Simulation summary

B2 FeCo in Pm-3m
functional: r2SCAN
volume: 11.4 Å³/atom
expt.: volume 11.66 Å³/atom (diffraction)

Li2SiO3 in #36
functional: r2SCAN0
volume: 9.6 Å³/atom
expt.: volume 9.84 Å³/atom (diffraction)

MgSeO3 in #62
functional: r2SCAN
volume: 11.4 Å³/atom

Ba2Mn3CoAs4 in #134
functional: r2SCAN
volume: 22.8 Å³/atom

Fe2O2(CO3) in Cmm2
functional: PBE
volume: 18.9 Å³/atom

Sc3ZrSi4 in Pmm2
functional: r2SCAN
volume: 17.9 Å³/atom

CoU6O14 in #146
functional: r2SCAN+U
volume: 12.9 Å³/atom

As2O3 in #9
functional: r2SCAN+rVV10
volume: 15.9 Å³/atom
expt.: As2O3 (P21/c): volume 15.41 Å³/atom (diffraction)

Na3LiCo2O6 in #1
functional: r2SCAN
volume: 13.1 Å³/atom

BaTeO3 in P21/m
functional: PBE
volume: 19.4 Å³/atom
expt.: volume 18.76 Å³/atom (diffraction)

1T-NbTe2, non-spin-polarized
functional: r2SCAN+rVV10
volume: 27.1 Å³/atom
expt.: NbTe2 (C2/m): volume 26.20 Å³/atom (diffraction)

BaHfF6 in #51
functional: r2SCAN+rVV10
volume: 13.3 Å³/atom

Li2Mg3SnTe2 in #166
functional: r2SCAN
volume: 25.1 Å³/atom

K3CoF6 in P2/m
functional: r2SCAN+U
volume: 17.2 Å³/atom

LuZnSn2 in #129
functional: r2SCAN
volume: 22.2 Å³/atom

Ag2F in #139
functional: r2SCAN
volume: 14.5 Å³/atom
expt.: Ag2F (P-3m1): volume 14.56 Å³/atom (diffraction)